Calculated properties

According to LDA+U, Rb₂NaFeBr₆ (Immm, #71) (120° spiral spin structure) has a magnetization M of 0.00 μ_B/atom. According to DFT-r2SCAN, Cs2LiVI6 (P-3m1) has a magnetization M of 0.20 μ_B/atom. At the DFT-PBEsol level, karelianite (vanadium sesquioxide) (uniaxial strain ε = +3% along [11-20]) shows a magnetization M of 0.43 μ_B/atom. According to DFT-PBEsol, H₄CrO₂Cl₂ (C2/m, #12) (120° spiral spin structure) has a magnetization M of 0.00 μ_B/atom. According to DFT-r2SCAN, RbCrS₂O₈ (P-3, #147) (+2.4% [0001]/[1-100] shear strain) has a magnetization M of 0.25 μ_B/atom. As measured, unstrained RbCrS2O8 (P-3) has a saturation moment per atom of 0.25 μB (powder, 1.8 K, magnetisation against field). At the DFT-PBEsol level, MnS2 (Fd-3m) (on the lattice of TiS2) shows a magnetization M of 0.97 μ_B/atom. At the r²SCAN+rVV10 level, CoPtBr₆ (C2/m, #12) (spins antiparallel between neighbouring (110) planes) shows a magnetization M of 0.00 μ_B/atom. According to SCAN, CaRh2O6 (P-31m) has a magnetization M of 0.44 μ_B/atom. According to DFT-PBEsol, Cr3Fe3Ga2 (Pmmm) (remark: doubtful) has a magnetization M of 0.87 μ_B/atom. According to DFT-HSE06, Ca2RuCuO6 (R3) (on the lattice of Ca2RuAgO6) (remark: doubtful) has a magnetization M of 0.10 μ_B/atom. At the r²SCAN+SOC level, Co₂Ag (I4/mmm, #139) shows a magnetization M of 1.19 μ_B/atom. According to optPBE-vdW, Y2V2O7 (Fd-3m) has a magnetization M of 0.18 μ_B/atom.